RPBE run on Ga5AlPSb5 [Cm, no. 8] finished: theoretical band gap = 0.00 eV
PBEsol run on MgRuP2 [R3m], on the lattice of CdRuP2 (remark: doubtful: the average over energy may be far from the value at the Fermi level itself, and can even change the other way) finished: electronic density of states near the Fermi level (within about 0.2 eV) = 0.864 states/eV per atom
r2SCAN run on SiO2 [P6322], +0.75% biaxial strain in the (11-20) plane finished: volume = 15.9 Å^3/atom [lab value: unstrained SiO2 (P3121): volume 12.58 Å³/atom (diffraction)]
PBE run on Fe4As [P-43m] finished: net magnetization = 1.79 μB per atom
PBEsol run on Li2AuSn [F-43m, no. 216] (remark: without LO-TO splitting) finished: highest-frequency Γ mode without LO–TO splitting = 350 cm-1
PBE run on Au3Zn [Pm-3m, no. 221] finished: lowest zone-centre optic mode frequency (negative when imaginary) = 60.52 cm-1
mBJ run on YLuTa2O8 [C2] finished: harmonic average of the effective mass of holes over crystal directions = 2.422 m_0
PET-OMat-S (machine-learned potential) run on MnFeSb [P4/nmm, no. 129] finished: Hill shear modulus = 35.43 GPa, Young's modulus (Voigt–Reuss–Hill average) = 93.53 GPa, single-crystal elastic constant C11 = 146.8 GPa, single-crystal elastic constant C12 = 40.29 GPa, single-crystal elastic constant C13 = 64.09 GPa, single-crystal elastic constant C33 = 152.3 GPa
PBEsol0 run on bronze-phase TiO2 finished: theoretical band gap = 5.11 eV [lab value: band gap 3.0 eV (TiO2 (B), n-type)]
PBEsol run on NbP [I4_1md, no. 109], +1% biaxial strain parallel to (001) (remark: without LO-TO splitting) finished: highest-frequency Γ mode without LO–TO splitting = 387 cm-1 [lab value: unstrained NbP (non-centrosymmetric body-centred tetragonal (NbAs type), I41md): highest zone-centre phonon 389.2 cm⁻¹ (single crystal, 300 K, polarized micro-Raman)]
PBEsol run on ZrMoN2 [P-6m2, no. 187], +1% biaxial strain parallel to (0001) finished: electronic density of states near the Fermi level (within about 0.2 eV) = 0.263 states/eV per atom, mean Fermi velocity ⟨vF⟩ = 2.396 10⁵ m/s, strain energy per atom = 3.644 meV atom⁻¹, mean in-plane stress (negative in compression) = 5.801 GPa
PBE run on Zr3Ti4N7 [Immm, no. 71], -2% biaxial strain parallel to (100) finished: volume = 10.5 Å^3/atom
rVV10 run on SnZnS2 [P-6m2, no. 187] finished: ΔEf = -0.55 eV/atom
PET-OMat-S (machine-learned potential) run on ordered InP0.5As0.5 [R3m, no. 160] (remark: without LO-TO splitting) finished: highest-frequency Γ mode without LO–TO splitting = 304 cm-1
rev-vdW-DF2 run on Li2Mg3F8 [R-3m, no. 166] finished: ρ_calc = 2.680 g/cc, average nearest-neighbor distance = 1.986 Å, length of lattice vector a = 5.925 Å, cell length c = 14.60 Å, average distance from the Mg site to its 6 nearest neighbors = 1.989 Å
PBE+D3(BJ) run on HfZrSn2S8 [Pm, no. 6], -2% biaxial strain parallel to (001) finished: theoretical band gap = 0.78 eV